Relaxed structures from a DFT study of Sr on As's site in As2Se3 (C2/m)

They can include metastable forms and reference structures, such as a clean host or a free molecule. Learned potentials proposed many of the starting structures, and made any amorphous part.

A periodic cell (As19Se30Sr, charge -1), relaxed in r2SCAN+rVV10 with forces of up to 0.12 eV/Å left:
50
Lattice="-0.8078 0 9.4708 6.8407 -9.333 0.0162 6.8407 9.333 0.0162" pbc="T T T"
Se 5.081 -5.553 0.315
Se 11.963 0.002 0.334
Se 5.08 5.561 0.314
Se 5.008 -1.847 0.368
Se 5.008 1.854 0.368
As 9.542 -3.809 1.251
As 9.674 0.003 1.342
As 9.542 3.815 1.253
As 2.627 -1.769 1.497
As 2.627 1.774 1.496
Se 6.975 -7.263 2.591
Se 7.099 -3.602 2.633
Se 7.099 3.608 2.633
Se 6.975 7.27 2.592
Se 7.158 0.003 2.679
Se 3.429 0.004 3.097
Se 3.372 -3.718 3.209
Se 3.373 3.723 3.207
Se 10.365 -1.876 3.27
Se 10.363 1.879 3.271
As 7.899 -5.546 3.975
As 7.897 5.552 3.976
As 8.091 -1.838 4.064
As 8.09 1.843 4.064
Sr 0.883 0.004 4.715
As 11.384 0.002 5.252
As 4.876 -5.57 5.382
As 4.857 -1.852 5.426
As 4.856 1.857 5.426
As 4.876 5.575 5.382
Se 9.506 -3.726 6.307
Se 2.615 -1.922 6.311
Se 2.615 1.928 6.312
Se 9.506 3.731 6.309
Se 9.32 0.004 6.366
Se 5.818 -7.485 6.631
Se 5.818 7.491 6.63
Se 5.858 -3.67 6.746
Se 5.858 3.675 6.745
Se 5.821 0.003 6.781
As 3.38 -3.706 8.227
As 10.237 -1.899 8.193
As 10.238 1.904 8.194
As 3.381 3.709 8.227
As 3.33 0.001 8.328
Se 7.899 -5.53 9.131
Se 7.899 5.533 9.132
Se 7.947 -1.827 9.177
Se 0.985 0 9.211
Se 7.948 1.831 9.178

A periodic cell (As19Se30Sr, charge +1), relaxed in r2SCAN+rVV10:
50
Lattice="-0.8078 0 9.4708 6.8407 -9.333 0.0162 6.8407 9.333 0.0162" pbc="T T T"
Se 12.038 0.051 0.216
Se 5.064 -5.554 0.258
Se 5.072 -1.905 0.26
Se 5.133 5.632 0.409
Se 4.847 1.754 0.575
As 2.796 -2.026 1.131
As 9.616 -0.021 1.091
As 9.592 -3.75 1.192
As 9.436 3.68 1.179
As 2.336 1.806 1.462
Se 7.082 -3.585 2.609
Se 7.101 -0.03 2.618
Se 6.781 -7.231 2.714
Se 7.165 3.71 2.729
Se 7.504 7.833 2.93
Se 3.609 -3.738 3.099
Se 2.671 -0.186 3.186
Se 3.26 3.582 3.176
Se 10.297 -1.944 3.386
Se 10.288 1.882 3.365
As 7.817 -5.518 3.991
As 7.916 1.854 4.028
As 7.919 -1.828 4.053
As 8.408 5.705 4.282
As 11.024 -0.032 4.716
As 4.931 -5.505 5.377
As 4.844 -1.769 5.355
Sr 0.483 0.221 5.355
As 4.919 1.806 5.464
As 5.065 5.453 5.454
Se 2.564 -1.93 6.188
Se 9.49 3.77 6.206
Se 9.357 -0.053 6.339
Se 9.654 -3.843 6.379
Se 2.697 1.991 6.409
Se 5.802 -3.563 6.72
Se 5.83 -0.039 6.8
Se 5.972 3.548 6.805
Se 5.932 7.193 6.841
Se 5.835 -7.081 6.953
As 10.442 -1.924 8.025
As 3.4 -3.827 8.056
As 10.46 1.886 8.157
As 3.467 3.738 8.3
As 3.35 0.108 8.363
Se 7.927 -5.44 9.117
Se 7.974 -1.847 9.107
Se 0.98 -0.094 9.053
Se 7.836 5.408 9.091
Se 7.867 1.765 9.16

A periodic cell (As19Se30Sr, charge -1), relaxed in r2SCAN+rVV10 with forces of up to 0.15 eV/Å left:
50
Lattice="-0.8078 0 9.4708 6.8407 -9.333 0.0162 6.8407 9.333 0.0162" pbc="T T T"
Se 4.985 -5.686 0.304
Se 11.824 -0.001 0.346
Se 4.987 5.686 0.302
Se 5.105 -2.128 0.601
Se 5.105 2.128 0.596
As 9.494 0 1.245
As 9.456 -3.72 1.337
As 9.453 3.719 1.337
As 2.693 -1.845 1.362
As 2.691 1.846 1.361
Se 7.018 -0.001 2.614
Se 7.049 -3.787 2.71
Se 7.046 3.787 2.708
Se 7.101 -7.449 2.883
Se 7.099 7.448 2.884
Se 10.214 -1.841 3.147
Se 10.212 1.839 3.146
Se 3.51 -0.001 3.215
Se 3.441 -3.843 3.26
Se 3.444 3.84 3.257
As 7.985 -1.851 4.007
As 7.982 1.848 4.004
As 8.086 -5.585 4.22
As 1.282 -0.001 4.193
As 8.083 5.584 4.22
As 4.77 -1.956 5.2
As 4.774 1.954 5.204
As 4.798 -5.604 5.413
As 4.798 5.604 5.413
As 11.708 0 5.457
Se 2.565 -1.938 6.153
Se 9.439 0 6.215
Se 2.567 1.937 6.155
Se 9.428 -3.697 6.34
Se 5.988 -0.003 6.286
Se 9.43 3.697 6.345
Se 5.819 -3.731 6.684
Se 5.818 3.73 6.688
Se 5.802 -7.483 6.807
Se 5.802 7.482 6.806
Sr 3.663 -0.003 8.119
As 10.144 1.848 8.15
As 10.143 -1.85 8.15
As 3.409 -3.766 8.314
As 3.41 3.763 8.311
Se 7.802 -1.873 9.129
Se 7.802 1.87 9.129
Se 7.881 -5.643 9.178
Se 7.882 5.64 9.176
Se 0.977 -0.002 9.394

A periodic cell (As19Se30Sr, charge +1), relaxed in r2SCAN+rVV10 with forces of up to 0.11 eV/Å left:
50
Lattice="-0.8078 0 9.4708 6.8407 -9.333 0.0162 6.8407 9.333 0.0162" pbc="T T T"
Se 5.006 -5.568 0.318
Se 1.186 0.173 0.366
Se 4.984 1.819 0.406
Se 5.153 5.614 0.396
Se 11.739 0.081 0.456
As 9.414 0.087 1.22
As 9.626 -3.564 1.306
As 9.544 3.769 1.323
As 2.349 -1.773 1.429
As 2.706 1.906 1.434
Se 7.123 -3.681 2.613
Se 6.886 -0.054 2.607
Se 7.009 3.656 2.643
Se 7.243 7.331 2.812
Se 7.18 -7.181 3.03
Se 3.483 -3.913 3.137
Se 10.205 -1.778 3.149
Se 10.128 1.786 3.09
Se 3.501 0.074 3.262
Se 3.686 3.928 3.353
As 7.932 -1.804 3.975
As 7.855 1.793 3.962
As 8.131 5.42 4.149
As 8.143 -5.307 4.249
As 1.433 0.378 4.382
As 4.661 2.33 4.947
As 4.758 -5.834 5.269
As 4.938 -2.112 5.446
As 11.872 -0.043 5.506
As 4.939 5.754 5.463
Se 2.6 -2.17 5.957
Se 2.478 2.114 6.026
Se 9.378 3.542 6.231
Se 9.602 -0.072 6.335
Se 9.568 -3.617 6.396
Se 5.813 -4.075 6.617
Se 5.863 3.775 6.561
Se 5.878 -7.513 6.811
Se 6.01 7.525 6.903
Se 5.559 -0.72 7.343
Sr 2.661 -0.058 8.015
As 3.384 -3.834 8.088
As 10.116 1.824 8.138
As 10.315 -1.827 8.191
As 3.487 3.78 8.419
Se 7.806 1.838 9.014
Se 7.995 -2.002 9.082
Se 7.897 5.716 9.117
Se 7.977 -5.623 9.175
Se 4.699 -1.917 9.276

A periodic cell (As19Se30Sr, charge +1), relaxed in r2SCAN+rVV10 with forces of up to 0.18 eV/Å left:
50
Lattice="-0.8078 0 9.4708 6.8407 -9.333 0.0162 6.8407 9.333 0.0162" pbc="T T T"
Se 4.886 -5.425 0.236
Se 11.866 0.117 0.179
Se 5.152 5.64 0.236
Se 5.047 1.758 0.306
Se 4.908 -1.846 0.513
As 9.565 0.163 1.131
As 9.632 -3.815 1.215
As 9.357 3.78 1.233
As 2.404 1.906 1.291
As 2.431 -1.934 1.395
Se 6.969 -7.165 2.492
Se 7.165 -3.576 2.627
Se 6.888 3.617 2.565
Se 7.071 0.023 2.686
Se 6.853 7.366 2.659
Se 3.174 -3.819 3.017
Se 10.21 2.019 3.005
Se 10.36 -1.854 3.343
Se 3.411 3.681 3.267
Se 3.428 -0.3 3.819
As 7.719 5.542 3.929
As 7.965 -5.503 3.974
As 7.979 1.913 3.989
As 8.011 -1.783 4.068
Sr 0.617 0.24 4.854
As 11.23 -0.327 5.067
As 4.723 1.631 5.269
As 4.778 5.417 5.307
As 4.99 -5.501 5.514
As 5.33 -1.949 5.462
Se 2.859 -1.826 5.608
Se 9.513 3.862 6.203
Se 9.442 -3.807 6.329
Se 9.253 0.022 6.27
Se 2.632 1.909 6.399
Se 5.703 7.458 6.495
Se 5.786 3.669 6.729
Se 5.863 -0.01 6.784
Se 5.79 -7.301 6.862
Se 5.907 -3.723 7.022
As 10.175 1.924 7.946
As 3.586 3.689 8.098
As 10.21 -1.942 8.158
As 3.322 -3.589 8.296
As 3.314 0.02 8.369
Se 7.782 1.77 9.006
Se 0.885 0.121 9.126
Se 7.756 5.808 9.095
Se 7.91 -5.599 9.232
Se 7.924 -1.982 9.159

A periodic cell (As39Se60Sr, charge -1), relaxed in r2SCAN+rVV10:
100
Lattice="-13.6814 0 -0.0324 -6.0329 9.333 -9.487 -6.0329 -9.333 -9.487" pbc="T T T"
Se -13.868 -0.002 -18.608
As -16.218 0.002 -17.648
Se -11.922 -2.1 -16.347
Se -11.921 2.102 -16.348
Se -18.664 0.002 -16.245
Se -22.305 -0.002 -15.869
Se -15.446 -1.881 -15.77
Se -15.444 1.881 -15.77
As -10.98 -3.794 -14.939
As -17.698 -1.869 -14.858
As -17.697 1.874 -14.857
As -10.975 3.793 -14.938
Sr -11.232 0.002 -14.246
As -14.406 -0.002 -13.73
As -14.114 -3.769 -13.632
As -20.957 -1.871 -13.619
As -20.959 1.87 -13.618
As -14.118 3.769 -13.634
Se -16.347 -3.736 -12.707
Se -16.51 0 -12.667
Se -16.351 3.737 -12.708
Se -9.496 -5.611 -12.612
Se -9.487 -1.909 -12.628
Se -9.489 1.908 -12.628
Se -9.499 5.611 -12.613
Se -13.158 -1.85 -12.333
Se -19.965 -0.001 -12.255
Se -13.161 1.85 -12.334
Se -13.106 -5.62 -12.236
Se -19.949 -3.717 -12.246
Se -19.951 3.715 -12.247
Se -13.109 5.62 -12.238
As -8.708 -7.48 -10.773
As -15.623 -5.666 -10.78
As -8.707 -3.791 -10.75
As -15.609 -1.906 -10.788
As -8.731 -0.002 -10.763
As -15.609 1.899 -10.786
As -15.625 5.66 -10.783
As -8.71 7.475 -10.776
As -8.705 3.787 -10.75
Se -11.054 -7.48 -9.804
Se -17.929 -5.562 -9.837
Se -11.076 -3.751 -9.814
Se -17.905 -1.852 -9.81
Se -11.083 0 -9.831
Se -17.907 1.849 -9.811
Se -11.077 3.752 -9.815
Se -17.93 5.56 -9.843
Se -11.056 7.481 -9.804
Se -14.723 -7.461 -9.157
Se -14.721 -3.733 -9.186
Se -14.699 0.003 -9.179
Se -14.723 3.736 -9.19
Se -14.724 7.456 -9.157
Se -7.863 -5.569 -9.139
Se -7.879 -1.85 -9.129
Se -7.88 1.852 -9.129
Se -7.863 5.569 -9.141
As -10.227 -5.573 -8.198
As -17.068 -3.784 -8.228
As -10.215 -1.857 -8.167
As -16.994 0.001 -8.162
As -10.216 1.862 -8.165
As -17.071 3.786 -8.231
As -10.231 5.576 -8.2
As -17.117 -7.551 -7.993
As -17.115 7.552 -7.994
Se -5.835 -3.612 -6.784
Se -5.839 3.613 -6.786
Se -12.657 5.594 -6.751
Se -12.655 -5.591 -6.748
Se -12.682 -1.865 -6.731
Se -5.818 0 -6.74
Se -12.683 1.87 -6.734
Se -16.308 -5.582 -6.303
Se -9.433 -3.71 -6.327
Se -16.251 -1.859 -6.287
Se -9.451 0.003 -6.328
Se -16.252 1.862 -6.288
Se -9.434 3.714 -6.327
Se -16.312 5.582 -6.304
As -11.648 -3.722 -5.353
As -4.826 -1.841 -5.369
As -11.679 0.002 -5.374
As -4.827 1.841 -5.372
As -11.651 3.726 -5.357
As -14.932 -3.727 -4.12
As -8.089 -1.85 -4.072
As -14.932 0 -4.144
As -8.085 1.852 -4.07
As -14.93 3.726 -4.12
Se -10.345 -1.867 -3.186
Se -10.341 1.871 -3.182
Se -3.461 0.001 -3.114
Se -13.909 -1.868 -2.769
Se -13.907 1.868 -2.769
Se -7.091 -0.001 -2.699
As -9.575 -0.001 -1.171
Se -11.926 0.001 -0.234

A periodic cell (As39Se60Sr, charge +1), relaxed in r2SCAN+rVV10:
100
Lattice="-13.6814 0 -0.0324 -6.0329 9.333 -9.487 -6.0329 -9.333 -9.487" pbc="T T T"
Se -13.853 0.093 -18.64
As -16.19 0.076 -17.727
Se -11.909 2.159 -16.403
Se -11.904 -2.036 -16.279
Se -18.671 0.005 -16.23
Se -15.449 1.915 -15.813
Se -15.39 -1.899 -15.652
Se -22.262 -0.319 -15.132
As -10.957 -3.805 -14.976
As -17.749 -1.863 -14.869
As -17.683 1.892 -14.856
As -10.919 3.817 -14.907
Sr -11.477 0.181 -14.089
As -14.542 -0.292 -13.934
As -21.058 1.626 -13.767
As -14.099 -3.885 -13.608
As -20.392 -1.998 -13.506
As -14.026 3.76 -13.542
Se -9.191 -1.769 -13.248
Se -9.442 -5.571 -12.662
Se -16.504 -0.052 -12.678
Se -16.33 3.748 -12.682
Se -16.331 -3.815 -12.648
Se -9.442 5.64 -12.61
Se -9.45 1.911 -12.547
Se -13.173 -1.946 -12.384
Se -13.063 -5.673 -12.181
Se -19.839 -0.009 -12.227
Se -19.957 3.807 -12.233
Se -13.132 5.684 -12.187
Se -13.084 2.047 -12.143
Se -19.831 -3.841 -11.998
As -15.52 1.876 -10.86
As -8.518 3.829 -10.854
As -8.728 -7.436 -10.827
As -15.502 -5.706 -10.751
As -15.583 -1.944 -10.783
As -15.574 5.65 -10.832
As -8.651 7.505 -10.823
As -8.791 -3.691 -10.682
As -8.693 0.074 -10.674
Se -11.054 0.034 -9.855
Se -17.903 1.806 -9.909
Se -11.002 7.489 -9.87
Se -11.062 -7.499 -9.816
Se -11.125 -3.718 -9.784
Se -17.873 -1.97 -9.787
Se -11.057 3.817 -9.805
Se -17.943 5.696 -9.833
Se -17.847 -5.7 -9.716
Se -14.655 -7.54 -9.164
Se -7.9 -5.419 -9.216
Se -14.689 0.006 -9.214
Se -7.817 1.833 -9.157
Se -14.722 3.747 -9.21
Se -7.789 5.628 -9.183
Se -14.723 7.458 -9.155
Se -14.639 -3.722 -9.149
Se -7.887 -1.848 -9.047
As -17.021 0.072 -8.277
As -10.177 5.567 -8.333
As -17.257 -7.492 -8.165
As -10.226 1.947 -8.18
As -17.023 3.721 -8.203
As -17.185 7.379 -8.187
As -10.306 -5.521 -8.131
As -16.92 -3.692 -8.074
As -10.227 -1.793 -8.105
Se -5.766 -3.603 -6.752
Se -5.82 0.01 -6.753
Se -12.632 1.919 -6.788
Se -5.864 3.628 -6.813
Se -12.615 5.635 -6.776
Se -12.638 -5.584 -6.738
Se -12.667 -1.815 -6.675
Se -16.31 5.507 -6.468
Se -16.264 1.892 -6.417
Se -9.39 3.707 -6.374
Se -9.449 -3.704 -6.349
Se -16.22 -1.833 -6.306
Se -9.437 0.022 -6.331
Se -16.257 -5.624 -6.221
As -4.797 -1.797 -5.366
As -11.658 0.054 -5.355
As -4.837 1.864 -5.422
As -11.605 3.755 -5.398
As -11.613 -3.653 -5.279
As -14.876 -3.736 -4.158
As -8.066 -1.84 -4.115
As -14.833 0.035 -4.11
As -8.036 1.826 -4.075
As -14.829 3.757 -4.037
Se -10.34 -1.859 -3.267
Se -3.405 0.042 -3.155
Se -10.275 1.883 -3.176
Se -13.857 -1.809 -2.796
Se -7.077 -0.03 -2.707
Se -13.866 1.886 -2.701
As -9.515 0.007 -1.186
Se -11.944 0.034 -0.318

A periodic cell (As39Se60Sr, charge +1), relaxed in r2SCAN+rVV10:
100
Lattice="-13.6814 0 -0.0324 -6.0329 9.333 -9.487 -6.0329 -9.333 -9.487" pbc="T T T"
Se -13.842 0.066 -18.676
As -16.208 0.031 -17.839
Se -18.731 -0.032 -16.289
Se -12.077 2.116 -16.195
Se -11.454 -1.531 -16.067
Se -23.089 -0.276 -15.789
Se -15.498 1.887 -15.652
Se -15.425 -1.855 -15.633
As -17.793 -1.851 -14.875
As -17.844 1.857 -14.906
As -11.03 3.832 -14.923
As -10.657 -3.717 -14.789
As -14.738 0.022 -14.188
As -20.96 -1.811 -13.6
Sr -11.597 0.197 -13.587
As -20.91 1.831 -13.567
As -13.996 3.814 -13.558
As -13.981 -3.811 -13.468
Se -9.494 -5.563 -12.671
Se -16.509 -0.002 -12.663
Se -16.29 3.761 -12.721
Se -16.28 -3.777 -12.605
Se -9.482 -1.84 -12.562
Se -9.455 5.604 -12.577
Se -9.417 1.995 -12.519
Se -19.957 -3.654 -12.282
Se -19.894 3.691 -12.336
Se -13.094 5.744 -12.255
Se -19.922 0.011 -12.178
Se -13.079 -5.712 -12.117
Se -13.085 -2.078 -12.067
Se -13.099 2.221 -11.977
As -15.579 5.547 -10.962
As -8.613 -7.438 -10.856
As -8.607 7.476 -10.87
As -8.645 -3.728 -10.794
As -15.44 -1.912 -10.84
As -15.415 1.868 -10.823
As -8.561 3.794 -10.751
As -15.619 -5.629 -10.736
As -8.67 0.034 -10.69
Se -17.898 5.46 -9.983
Se -11.032 -7.497 -9.852
Se -10.973 7.501 -9.863
Se -17.962 -5.549 -9.824
Se -11.053 -3.792 -9.808
Se -17.878 -1.833 -9.802
Se -11.045 0.036 -9.831
Se -17.894 1.843 -9.761
Se -10.953 3.869 -9.808
Se -14.663 7.472 -9.279
Se -7.812 -5.568 -9.214
Se -14.607 0.037 -9.233
Se -14.682 3.756 -9.229
Se -14.87 -7.54 -9.05
Se -14.705 -3.735 -9.148
Se -7.837 -1.851 -9.124
Se -7.81 1.88 -9.072
Se -7.733 5.691 -9.127
As -16.968 7.352 -8.462
As -10.203 -5.53 -8.287
As -17.013 0.01 -8.288
As -10.095 5.583 -8.258
As -17.055 -3.723 -8.187
As -10.182 -1.846 -8.156
As -17.006 3.7 -8.224
As -17.375 -7.524 -8.1
As -10.156 1.896 -8.139
Se -12.629 -5.614 -6.795
Se -5.829 -3.57 -6.78
Se -12.643 1.929 -6.766
Se -12.592 5.646 -6.812
Se -12.634 -1.863 -6.726
Se -5.75 0.059 -6.737
Se -5.747 3.81 -6.68
Se -16.398 -5.699 -6.356
Se -9.389 -3.713 -6.382
Se -9.43 0.031 -6.375
Se -16.211 -1.898 -6.262
Se -16.195 1.921 -6.289
Se -9.388 3.74 -6.341
Se -16.139 5.621 -6.323
As -4.8 -1.799 -5.371
As -11.653 0.023 -5.385
As -11.617 3.763 -5.401
As -11.565 -3.705 -5.344
As -4.756 1.92 -5.35
As -14.976 -3.72 -4.259
As -14.926 0.015 -4.234
As -14.953 3.76 -4.239
As -8.043 -1.79 -4.144
As -8.041 1.875 -4.058
Se -10.324 -1.854 -3.303
Se -3.426 0.008 -3.177
Se -10.317 1.894 -3.185
Se -13.893 -1.892 -2.904
Se -13.925 1.908 -2.821
Se -7.069 0.019 -2.721
As -9.546 0.076 -1.263
Se -11.928 -0.093 -0.429

A periodic cell (As19Se30Sr, charge +1), relaxed in r2SCAN+rVV10 with forces of up to 0.12 eV/Å left:
50
Lattice="-0.8078 0 9.4708 6.8407 -9.333 0.0162 6.8407 9.333 0.0162" pbc="T T T"
Se 5.081 -5.595 0.268
Se 11.902 0 0.25
Se 5.002 1.886 0.349
Se 5.079 5.598 0.264
Se 4.996 -1.872 0.359
As 9.536 3.805 1.247
As 9.523 -3.771 1.258
As 2.606 -1.763 1.416
As 9.631 0.019 1.371
As 2.612 1.798 1.427
Se 6.986 -7.295 2.518
Se 6.984 7.331 2.499
Se 7.103 -3.603 2.579
Se 7.099 3.644 2.571
Se 7.159 0.018 2.669
Se 3.498 0.019 3.006
Se 3.333 -3.61 3.135
Se 3.333 3.658 3.142
Se 10.357 -1.88 3.195
Se 10.345 1.933 3.193
As 7.855 -5.566 3.909
As 7.852 5.599 3.904
As 8.107 -1.845 4.039
As 8.092 1.882 4.033
Sr 0.937 0 4.678
As 11.42 0.017 5.302
As 4.939 -5.526 5.391
As 4.923 5.557 5.387
As 4.962 -1.822 5.482
As 4.946 1.844 5.48
Se 9.521 -3.784 6.208
Se 9.535 3.801 6.215
Se 2.706 -1.887 6.307
Se 9.308 0.016 6.309
Se 2.691 1.877 6.314
Se 5.815 -7.494 6.637
Se 5.806 7.523 6.63
Se 5.922 -3.674 6.802
Se 5.897 3.691 6.803
Se 5.864 0.011 6.889
As 3.418 -3.718 8.227
As 10.188 -1.894 8.175
As 10.189 1.925 8.154
As 3.407 3.742 8.227
As 3.326 0.009 8.258
Se 0.977 0.018 9.094
Se 7.906 5.601 9.134
Se 7.893 -5.541 9.153
Se 7.916 -1.824 9.188
Se 7.917 1.883 9.178

A periodic cell (As19Se30Sr, charge +1), relaxed in r2SCAN+rVV10 with forces of up to 0.13 eV/Å left:
50
Lattice="-0.8078 0 9.4708 6.8407 -9.333 0.0162 6.8407 9.333 0.0162" pbc="T T T"
Se 11.806 0.001 0.076
Se 5.028 -5.723 0.413
Se 5.105 -1.953 0.432
Se 5.105 1.953 0.432
Se 5.029 5.725 0.409
As 9.458 -3.819 1.315
As 9.459 3.821 1.319
As 9.362 0.001 1.357
As 2.574 -1.681 1.528
As 2.579 1.676 1.532
Se 6.909 -8.131 2.389
Se 6.909 8.127 2.389
Se 7.124 0 2.59
Se 7.16 -3.774 2.814
Se 7.157 3.773 2.816
Se 3.476 -0.002 3.136
Se 3.502 -3.674 3.174
Se 10.278 -1.834 3.157
Se 10.275 1.836 3.16
Se 3.51 3.674 3.177
As 8.072 -1.828 4.107
As 8.07 1.825 4.109
As 8.32 -5.313 4.405
As 8.313 5.313 4.405
Sr 0.951 -0.001 5.021
As 4.825 -5.562 5.163
As 11.307 0 5.196
As 4.823 5.565 5.16
As 5.016 -1.861 5.416
As 5.009 1.864 5.413
Se 9.309 -3.756 6.018
Se 9.31 3.759 6.021
Se 9.172 0.001 6.205
Se 2.828 -1.91 6.422
Se 2.824 1.91 6.423
Se 5.621 -7.433 6.56
Se 5.912 -3.845 6.608
Se 5.908 3.847 6.604
Se 5.62 7.435 6.561
Se 6.016 0.001 6.76
As 10.056 -1.882 8.283
As 10.054 1.881 8.281
As 3.431 -3.693 8.389
As 3.562 -0.003 8.358
As 3.427 3.69 8.39
Se 7.914 -5.57 9.137
Se 1.206 -0.001 9.085
Se 7.916 5.57 9.138
Se 7.749 -1.906 9.233
Se 7.749 1.905 9.23

A periodic cell (As19Se30Sr, charge -1), relaxed in HSE06:
50
Lattice="-0.8078 0 9.4708 6.8407 -9.333 0.0162 6.8407 9.333 0.0162" pbc="T T T"
Se 5.065 -5.554 0.293
Se 11.94 0.003 0.318
Se 5.064 5.562 0.293
Se 4.975 -1.852 0.36
Se 4.974 1.86 0.36
As 9.568 -3.811 1.249
As 9.69 0.003 1.335
As 9.569 3.818 1.252
As 2.618 -1.767 1.518
As 2.619 1.774 1.517
Se 7.001 -7.231 2.607
Se 7.137 -3.587 2.642
Se 7.137 3.594 2.642
Se 7.001 7.238 2.607
Se 7.181 0.002 2.699
Se 3.445 0.004 3.072
Se 3.381 -3.717 3.202
Se 3.382 3.722 3.2
Se 10.366 -1.865 3.283
Se 10.365 1.869 3.283
As 7.933 -5.516 3.972
As 7.931 5.522 3.974
As 8.109 -1.829 4.065
As 8.107 1.833 4.065
Sr 0.892 0.004 4.694
As 11.361 0.002 5.245
As 4.86 -5.569 5.377
As 4.823 -1.851 5.443
As 4.822 1.857 5.442
As 4.86 5.574 5.377
Se 9.505 -3.721 6.312
Se 2.596 -1.933 6.32
Se 2.597 1.94 6.321
Se 9.505 3.727 6.314
Se 9.315 0.004 6.378
Se 5.797 -7.488 6.59
Se 5.797 7.494 6.589
Se 5.839 -3.673 6.724
Se 5.839 3.678 6.722
Se 5.79 0.003 6.766
As 3.368 -3.708 8.227
As 10.234 -1.909 8.185
As 10.235 1.912 8.185
As 3.368 3.711 8.228
As 3.312 0.001 8.354
Se 7.913 -5.502 9.143
Se 7.913 5.506 9.144
Se 7.981 -1.831 9.194
Se 0.99 0.001 9.246
Se 7.982 1.834 9.194

A periodic cell (As19Se30Sr, net moment 1 μB), relaxed in HSE06:
50
Lattice="-0.8078 0 9.4708 6.8407 -9.333 0.0162 6.8407 9.333 0.0162" pbc="T T T"
Se 5.075 -5.552 0.292
Se 4.978 -1.852 0.335
Se 11.964 -0.005 0.327
Se 4.974 1.854 0.334
Se 5.072 5.539 0.298
As 9.574 -3.793 1.267
As 9.581 3.812 1.269
As 9.706 0.005 1.364
As 2.614 -1.776 1.485
As 2.619 1.793 1.472
Se 7.016 -7.224 2.558
Se 7.122 -3.595 2.612
Se 7.132 3.6 2.613
Se 6.992 7.233 2.572
Se 7.177 0.004 2.655
Se 3.425 0.022 3.033
Se 3.36 -3.702 3.218
Se 3.36 3.722 3.205
Se 10.341 -1.879 3.28
Se 10.343 1.865 3.291
As 7.911 -5.515 3.96
As 8.074 -1.832 4.039
As 8.078 1.834 4.043
As 7.904 5.526 3.964
Sr 0.885 0.001 4.672
As 11.404 0.001 5.312
As 4.854 -5.568 5.381
As 4.837 -1.847 5.448
As 4.838 1.855 5.449
As 4.857 5.57 5.393
Se 9.506 -3.726 6.332
Se 2.608 -1.926 6.323
Se 2.611 1.936 6.312
Se 9.509 3.71 6.328
Se 9.338 -0.013 6.417
Se 5.813 -7.487 6.607
Se 5.814 7.482 6.618
Se 5.831 -3.679 6.733
Se 5.788 0.002 6.796
Se 5.814 3.678 6.757
As 3.366 -3.723 8.217
As 10.251 -1.884 8.212
As 10.244 1.903 8.198
As 3.357 3.728 8.213
As 3.323 -0.004 8.323
Se 7.909 -5.493 9.15
Se 7.989 -1.823 9.216
Se 8 1.843 9.221
Se 7.919 5.498 9.151
Se 0.992 0.018 9.254

A periodic cell (As19Se30Sr, charge +1), relaxed in DD-RSH-CAM with forces of up to 0.14 eV/Å left:
50
Lattice="-0.8078 0 9.4708 6.8407 -9.333 0.0162 6.8407 9.333 0.0162" pbc="T T T"
Se 4.858 -5.412 0.234
Se 11.862 0.122 0.153
Se 5.15 5.633 0.205
Se 5.058 1.766 0.267
Se 4.872 -1.836 0.507
As 9.582 0.165 1.113
As 9.651 -3.802 1.199
As 9.362 3.755 1.236
As 2.398 1.935 1.294
As 2.406 -1.94 1.405
Se 6.998 -7.136 2.49
Se 7.188 -3.56 2.635
Se 6.905 3.606 2.605
Se 7.096 0.033 2.715
Se 6.852 7.335 2.675
Se 3.154 -3.829 3.001
Se 10.231 2.023 2.974
Se 3.418 3.69 3.284
Se 10.352 -1.851 3.362
Se 3.422 -0.313 3.834
As 7.727 5.522 3.95
As 7.98 -5.473 3.981
As 8.023 1.91 4
As 8.023 -1.778 4.084
Sr 0.598 0.244 4.821
As 11.226 -0.339 5.079
As 4.676 1.589 5.238
As 4.774 5.415 5.292
As 5.007 -5.497 5.542
As 5.322 -1.965 5.477
Se 2.865 -1.836 5.598
Se 9.535 3.855 6.18
Se 9.448 -3.795 6.318
Se 9.253 0.027 6.281
Se 2.614 1.907 6.396
Se 5.693 7.456 6.477
Se 5.753 3.671 6.716
Se 5.832 -0.008 6.762
Se 5.789 -7.309 6.88
Se 5.896 -3.721 7.046
As 10.183 1.916 7.941
As 10.21 -1.965 8.137
As 3.598 3.669 8.076
As 3.302 -3.571 8.31
As 3.288 0.027 8.378
Se 7.793 1.753 9.004
Se 7.756 5.823 9.121
Se 7.916 -5.581 9.25
Se 7.948 -1.991 9.152
Se 0.884 0.148 9.159

A periodic cell (As19Se30Sr, charge -1), relaxed in DD-RSH-CAM:
50
Lattice="-0.8078 0 9.4708 6.8407 -9.333 0.0162 6.8407 9.333 0.0162" pbc="T T T"
Se 5.075 -5.557 0.291
Se 11.946 0.003 0.312
Se 5.073 5.564 0.291
Se 4.982 -1.852 0.361
Se 4.982 1.859 0.361
As 9.567 -3.808 1.254
As 9.684 0.003 1.334
As 9.568 3.814 1.256
As 2.618 -1.771 1.512
As 2.618 1.777 1.51
Se 6.996 -7.239 2.602
Se 7.141 -3.593 2.644
Se 7.141 3.599 2.644
Se 6.996 7.245 2.603
Se 7.191 0.002 2.703
Se 3.442 0.004 3.085
Se 3.384 -3.714 3.209
Se 3.385 3.719 3.208
Se 10.376 -1.869 3.285
Se 10.375 1.872 3.286
As 7.93 -5.527 3.982
As 7.929 5.534 3.984
As 8.114 -1.834 4.078
As 8.112 1.838 4.078
Sr 0.888 0.004 4.693
As 11.352 0.002 5.227
As 4.857 -5.571 5.368
As 4.822 -1.855 5.434
As 4.821 1.86 5.433
As 4.857 5.576 5.367
Se 9.496 -3.724 6.308
Se 2.592 -1.933 6.322
Se 2.592 1.94 6.323
Se 9.496 3.73 6.31
Se 9.303 0.004 6.369
Se 5.789 -7.49 6.592
Se 5.789 7.496 6.592
Se 5.835 -3.676 6.727
Se 5.835 3.682 6.725
Se 5.787 0.003 6.764
As 3.376 -3.71 8.224
As 10.239 -1.905 8.182
As 10.24 1.909 8.183
As 3.376 3.713 8.224
As 3.32 0.001 8.344
Se 7.912 -5.509 9.149
Se 7.974 -1.831 9.196
Se 0.988 0.001 9.246
Se 7.975 1.835 9.196
Se 7.912 5.513 9.151
